How well do first-principles methods describe C6H7IO3 (P21)?

### Volume
| source | value | notes |
|---|---|---|
| r2SCAN+rVV10 | 10.53 Å³/atom | calculated |
| measured | 11.40 Å³/atom | 298 K, diffraction |